Within HSE06, spinel CdFe₂O₄ (Fd-3m) (using the r2SCAN+U-optimized structure) is found to have a calculated minimum direct energy gap of 3.45 eV. Measurements on CdFe2O4 (alloy, Fd-3m) find a smallest direct gap of 2.1 eV (film, 130 nm, optical absorption).